Simulation summary

PbRhF6 (R-3) by PBEsol → formation energy -1.84 eV atom⁻¹
ordered Hf0.5Ti0.5PdW (Imm2) by r²SCAN → atomic volume 17.0 A^3/atom
WRu2In (P4/mmm) by PET-OMat-S (machine-learned potential) → formation energy 0.03 eV atom⁻¹
γ′-Ni3Al, +1% uniaxial strain along [001] by PBEsol (remark: without LO-TO splitting) → maximum zone-center phonon frequency (no LO-TO splitting) 343 cm⁻¹
ordered Zn2Sn0.25Ge0.75O4 (Cm) by HSE06 → mean interatomic distance between germanium and its 4 nearest neighbouring atoms 1.774 angstrom, mean interatomic distance between tin and its 4 nearest neighbouring atoms 1.950 angstrom
Zr2Au3Ag (P4mm) by PBEsol → atomic volume 18.3 A^3/atom
Sr2Si2AsP3 (C2) by HSE06 (remark: doubtful) → average electron effective mass 0.41 m0
ordered Cd0.75Hg0.25Se (P3m1) by PBEsol (remark: without LO-TO splitting) → maximum zone-center phonon frequency (no LO-TO splitting) 190 cm⁻¹
Mn2InB2 (Cmmm) by PBEsol → incompressibility 203 GPa
ReAlGe (P4/nmm) by LAK → computed direct gap E_g,dir 1.107 eV
NiAu2 (I4/mmm) by PBEsol → atomic volume 14.8 A^3/atom
2H-MoTe2, +1% uniaxial strain along [11-20] by RS-DDH → computed direct gap E_g,dir 1.249 eV; vs experiment: MoTe2 (P63/mmc): smallest direct gap 1.06 eV (roughly, as the A exciton's energy, at an unstated temperature, by spectroscopic ellipsometry, on exfoliated multilayer flakes)
AsTe2 (C2/m) by LAK (remark: doubtful: it includes the strain energy of another functional's geometry) → formation energy 0.17 eV atom⁻¹
SrHfF6 (R-3m) by HSE06 (remark: doubtful: it includes the strain energy of another functional's geometry) → formation energy -3.96 eV atom⁻¹
CdAsP (P3m1) by r²SCAN → formation energy 0.15 eV atom⁻¹
ordered Ga0.75Al0.25N (Pmm2) by PET-OMat-S (machine-learned potential) → formation energy -0.75 eV atom⁻¹